Computed values

[DFT-r2SCAN] monoclinic La4Pd3Rh in Cm, monoclinic: average DOS within approximately ±0.4 eV of the Fermi level = 0.662 states/eV per atom, G_Hill = 18.67 GPa, Young's modulus (Voigt–Reuss–Hill average) = 51.60 GPa, E_mix (ref. LaRh and LaPd, both Cmcm) = -11.93 meV atom⁻¹, Poisson's ratio (Voigt–Reuss–Hill average) = 0.382, longitudinal sound velocity vl (polycrystalline) = 3.468 km/s
[HSE12s] Mg12In3Bi in P4/mmm, neutral Bi-on-Mg antisite (site 5 of 5), 32-atom cell (remark: doubtful): average DOS within approximately ±0.4 eV of the Fermi level = 0.338 states/eV per atom
[revTPSS] inverse perovskite Ca3NTl: average DOS within approximately ±0.4 eV of the Fermi level = 0.670 states/eV per atom
[DFT (LDA)] orthorhombic Al2CuGaIr2Ti3 in Amm2, orthorhombic, neutral antisite gallium on the aluminum sublattice, 27-atom cell: average DOS within approximately ±0.4 eV of the Fermi level = 0.516 states/eV per atom
[DFT-PBEsol] orthorhombic AgBaSi in Immm, orthorhombic, neutral missing barium atom, 24-atom cell: average DOS within approximately ±0.4 eV of the Fermi level = 0.594 states/eV per atom
[DFT-PBEsol] Pt3AuZn2 in P4/mmm, neutral Pt vacancy (next to 4 Au, 4 Pt and 4 Zn), 24-atom cell: average DOS within approximately ±0.4 eV of the Fermi level = 0.333 states/eV per atom
[TASK] NpAl2 in Fd-3m (remark: doubtful: the cells may be in different spin or electronic states, so their differences needn't come from the stated change): average DOS within approximately ±0.4 eV of the Fermi level = 1.589 states/eV per atom, spin polarization ratio near the Fermi energy = 79.77 %, largest single-site spin moment (m_max) = 4.228 μB [measured: ordered moment 1.52 μB (polycrystal, for Np, 237Np Mössbauer hyperfine field)]
[optB88-vdW] tetragonal CaIn6Sc in P4/mmm, tetragonal, neutral interstitial calcium, 32-atom cell: average DOS within approximately ±0.4 eV of the Fermi level = 0.506 states/eV per atom
[DFT-r2SCAN] La4GaSb in C2/c: average DOS within approximately ±0.4 eV of the Fermi level = 1.000 states/eV per atom
[DFT-PBEsol] tetragonal Co2FeW in P4/mmm, tetragonal, copper on the iron site, 1 in 8: average DOS within approximately ±0.4 eV of the Fermi level = 0.927 states/eV per atom
[r²SCAN+D3(BJ)-ATM+SOC] orthorhombic As4Ti4Zr3 in Immm, orthorhombic: average DOS within approximately ±0.4 eV of the Fermi level = 0.597 states/eV per atom
[AM05] Cu3In in P63/mmc: average DOS within approximately ±0.4 eV of the Fermi level = 0.314 states/eV per atom
[DFT-PBEsol] La8GeTe4S3 in R-3m, neutral Te vacancy (site 2 of 2), 32-atom cell: average DOS within approximately ±0.4 eV of the Fermi level = 0.550 states/eV per atom
[DFT-r2SCAN] orthorhombic Ge2NiRuTi2 in Pmn21, orthorhombic: average DOS within approximately ±0.4 eV of the Fermi level = 0.634 states/eV per atom
[DFT-PBEsol] Sc6Cu5Zn in Cmmm, Hf substituting for Sc (next to 7 Cu, 6 Sc and 1 Zn), 1 in 18: average DOS within approximately ±0.4 eV of the Fermi level = 0.878 states/eV per atom
[DFT-r2SCAN] tetragonal CuInSe8Ti4 in I-4m2, tetragonal, neutral antisite indium on the titanium sublattice, 28-atom cell: average DOS within approximately ±0.4 eV of the Fermi level = 0.293 states/eV per atom, spin polarization ratio near the Fermi energy = 82.19 %, net magnetic moment of the simulation cell (spin only) = 6.845 μB, largest single-site spin moment (m_max) = 0.859 μB